## BaCuTeF in No. 129
r²SCAN+rVV10, corrected for spin-orbit coupling results
calculated energy gap: 1.0 eV
experimental value: band gap = 2.3 eV

## FeOCl in No. 59
PBE+U results
a: 3.353 Å
cell parameter along the b axis: 3.825 Å
c-axis length: 8.970 Å
experimental value: a = 3.302, b = 3.78, c = 7.917 Å (diffraction, on the paper's own axes)

## orthorhombic LaGaO₃ in No. 62
r²SCAN+rVV10 results
K0: 185 GPa
experimental value: bulk modulus = 172 GPa (isothermal equation of state from diffraction to 2.2 GPa)

## rock-salt YbSe in Fm-3m
revPBE+D3 results
K0: 57 GPa
experimental value: bulk modulus = 61 GPa